CsSrInSe3 in Cmcm | r2SCAN+rVV10 | calculated band gap Eg: 1.67 eV
coffinite (USiO4) | HSE06 | calculated band gap Eg: 3.12 eV
CoPt3Se8 in P-3m1 | r2SCAN+rVV10 | calculated band gap Eg: 0.00 eV
Zr2Fe3Sn in R-3m | PBE | calculated band gap Eg: 0.00 eV
PNCl2 in Pna2_1 | HSE06 | calculated band gap Eg: 5.65 eV
Rb2BaOsO6 in R-3 | HSE06 | calculated band gap Eg: 2.29 eV
TiMn2Au2 in I4/mmm | r2SCAN | calculated band gap Eg: 0.00 eV
Y3GaO6 in Cmc2_1 | HSE06 | calculated band gap Eg: 5.48 eV [measured: band gap = 5.49 eV (powder, UV-visible absorption)]
Tl2HgZnF6 in R-3 | HSE06 | calculated band gap Eg: 4.55 eV
Hf9Mo4Ge in P6_3/mmc | r2SCAN | calculated band gap Eg: 0.00 eV
Sn2P2Se6 in P21/c | HSE06 | calculated band gap Eg: 1.71 eV [measured: band gap = 1.73 eV (single crystal)]
beta-GaS in P6_3/mmc | DD-RSH-CAM with spin-orbit coupling | calculated band gap Eg: 2.69 eV [measured: band gap = 2.62 eV (beta, hexagonal layered, single crystal, 10 K, optical transmission)]
4H-SnS2 in P6_3mc | GW (G0W0@r2SCAN) | calculated band gap Eg: 2.38 eV [measured: band gap = 2.22 eV (4-layer polytype, optical absorption)]
Ca4AsBr5 in C2/m | HSEsol | calculated band gap Eg: 2.62 eV
LiAuO in I4/mmm | HSE06 | calculated band gap Eg: 1.77 eV
ScPtC in P42/mmc | r2SCAN | calculated band gap Eg: 0.00 eV